Calculated properties

- GeSi7C8 [R3m]: DFT (r2SCAN) compression modulus 217 GPa
- B3ON2F [P212121]: DFT (r2SCAN) electronic contribution to the dielectric constant from r2SCAN 2.76
- WTa3In2TlKO12 [P-1, No. 2]: DFT (r2SCAN) modulus of rigidity 94 GPa, elastic modulus 231 GPa
- BiPt5Y10 [Aea2, No. 41]: DFT (r2SCAN) largest atomic magnetic moment 0.04 Bohr magnetons, magnetic polarization J 0.02 T, unsigned degree of spin polarisation at EF 3 %
- Mg2BaO3 [Immm, No. 71]: DFT (r2SCAN) net magnetization 0.00 μB per atom
- Ru2Ca2BaO7 [P42/mnm, No. 136]: r²SCAN+rVV10 (remark: the magnetic order is undecided) net magnetization 0.33 μB per atom
- Cu3Nd3Sb4 [I-43d, No. 220], hydrogen in an interstitial position: DFT (r2SCAN) (remark: 4f moments left out) E_bind (single H interstitial) -1.06 eV, relaxation volume of one H interstitial 5.1 Å^3, change in total magnetization of the cell upon insertion of one H atom 0.00 Bohr magnetons
- TiVO4(OH) [P-1]: r²SCAN+U+rVV10 V/N 9.3 Å3/atom
- MgAc2SiN4 [P3121, No. 152]: r²SCAN+rVV10 V/N 15.7 Å3/atom
- Sm2IrB3 [P6/mmm], (10-12) surface: DFT (r2SCAN) E_surf 1.42 J m-2
- Ruddlesden-Popper strontium orthostannate [I4/mmm, No. 139]: hybrid DFT (HSE06) computed direct band gap 4.89 eV, computed fundamental gap including spin–orbit effects 4.51 eV; vs measured: Sr2SnO4 (Cmce): optical gap 4.6 eV (roughly, at an unstated temperature, by optical absorption)
- K4Sc14S21 [Cm]: DFT (r2SCAN) compression modulus 46 GPa
- Sn2Ga2Zn3SiN8 [Pc, No. 7]: DFT (r2SCAN) net magnetization 0.00 μB per atom
- MgK4O3 [Cc, No. 9]: r²SCAN+rVV10 V/N 20.9 Å3/atom
- ζ-niobia: DFT (PBEsol) net magnetization 0.00 μB per atom
- Pt4Br7F9 [P1, No. 1]: rev-vdW-DF2 formation enthalpy -0.88 eV atom⁻¹
- GaPbF7 [Imma, No. 74]: SCAN net magnetization 0.00 μB per atom
- Al3O5H [C2, No. 5]: DFT (r2SCAN) compression modulus 211 GPa
- Bi4NiMo [P21212, No. 18], (021) slab: r²SCAN+rVV10 work function Φ 4.37 eV
- TaHf2O2N3 [Cmcm, No. 63]: hybrid DFT (HSE06) computed direct band gap 3.02 eV
- LiPdH [P4/mmm], face: (0 0 1): r²SCAN+rVV10 (remark: with most of the surface rearranged) area fraction of {001} facets in the Wulff shape 10 %
- Fe6Ti2HfSi3 [Immm, No. 71]: r²SCAN+rVV10 density ρ 8.27 g/cm^3, E_hull (compound itself excluded from the hull) 69 meV per atom, energy of cohesion 5.52 eV atom⁻¹
- Mo3V2O12 [C2/c, No. 15]: r²SCAN+U net magnetization 0.00 μB per atom
- NdKCl4 [I41/amd, No. 141]: r²SCAN+rVV10 formation enthalpy -2.56 eV atom⁻¹
- Mn4AlSn2Sb2 [P2/m]: DFT (r2SCAN) formation enthalpy -0.06 eV atom⁻¹
- Ni3GeSi5 [Cmce, No. 64], dilute P solute: DFT (r2SCAN) solution energy of P 0.14 eV, solution energy of P at the solubility limit 0.44 eV, volume change per P solute atom -1.8 Å^3, heat of solution at saturation minus that from the element 0.31 eV
- BeZnS2 [Pna21, No. 33], (110) slab: DFT (r2SCAN) E_surf 0.55 J m-2
- monoclinic vanadium trioxide: hybrid DFT (HSE06) computed band gap 2.05 eV; vs measured: band gap 0.6 eV (at an unstated temperature)
- Tutton salt K2Zn(SeO4)2·6H2O: hybrid DFT (HSE06) computed direct band gap 6.09 eV, computed fundamental gap including spin–orbit effects 6.09 eV, density ρ 2.51 g/cm^3, E_hull (compound itself excluded from the hull) -9 meV per atom
- Al7Cu16La6 [Fm-3m, No. 225]: DFT (r2SCAN) V/N 17.5 Å3/atom
- InNaSe2 [R-3m, No. 166], (21-34) slab: DFT (r2SCAN) E_surf 0.37 J m-2
- PbCa7O8 [Fm-3m, No. 225], (211) slab: DFT (r2SCAN) E_surf 1.53 J m-2